First-principles data

Crystal	Space group	Case	Theory	Remark	Result	measured
beta-Si3N4	P63/m	-1% uniaxial strain along [0001]	DFT (LDA)	-	direction-averaged hole mass m_h (harmonic mean) 0.992 mₑ	-
calcite-type VBO3	R-3c	-	DFT-PBE	-	electronic density of states near the Fermi level (within about 0.2 eV) 0.393 states/eV per atom; spin polarisation in the vicinity of the Fermi level 100 %; maximum local spin moment 1.911 Bohr magnetons	-
Bi1 Sb3 Te6	Cm	(001) plane strained biaxially by -2%	PBE+D3(BJ)	-	distance from Sb to its farthest first-shell neighbor 3.261 angstrom; ε_⊥ (normal to the (001) plane) 2.834 %	-
Fe4 Hf1 Sc1	F-43m	(110) plane strained biaxially by -3%	PET-OMat-S (machine-learned potential)	-	V/N 13.4 Å3/atom	-
NbW3Te8	P-6m2	-	DFT (LDA)	doubtful	electronic density of states near the Fermi level (within about 0.4 eV) 0.283 states/eV per atom	-
2H-SiC	P63mc	-1.5% uniaxial strain along [0001]	Tersoff (force field)	-	E(ε) − E(0) 4.027 meV atom⁻¹; axial stress under uniaxial loading (tensile positive) -8.589 GPa	-
D023 MnPd3	I4/mmm	spins ferromagnetic	DFT-PBE	-	lattice parameter a 3.933 angstrom; c-axis lattice parameter 15.67 angstrom; ρ_calc 10.26 g/cm³; mean nearest-neighbor separation 2.767 angstrom	MnPd3 (I4/mmm): a = 3.913, c = 15.496 Å (diffraction)
MgIn2TiS6	R3	-	DFT-PBEsol	-	lowest zone-center optical phonon frequency (negative if imaginary) 68.59 cm^-1	-
Sr3LaTa3O12	R3m	-	AM05	-	V/N 13.0 Å3/atom	-
InGaO3	R-3	-	GW (G0W0 from PBE)	-	calculated band-gap energy 3.16 eV	InGaO3 (β-Ga2O3 type, C2/m): band gap = 3.3 eV (approximate)
Hf2 S10 Sn1 Zr2	P-3m1	(0001) plane strained biaxially by +1.5%	PBE+D3(BJ)	-	calculated lowest direct bandgap 1.334 eV	-
Al3 O6 Y1	C2/m	-	SevenNet-l3i5 (machine-learned potential)	-	lowest zone-center optical phonon frequency (negative if imaginary) 124.0 cm^-1	-
ordered Sn0.5Ge0.5S2	-	isolated sheet	DFT-PBE	-	formation enthalpy -0.29 eV per atom	-
Ge2 Nb1	Fddd	-	DFT-PBE	-	density of states at the Fermi energy 0.434 states/eV per atom	-
PbZrO3	P4mm	-	HSE06@PBE	-	calculated lowest direct bandgap 3.729 eV	-
C3 Mo1 Ta2	I4/mmm	-	DFT-PBE	-	formation enthalpy -0.41 eV per atom	-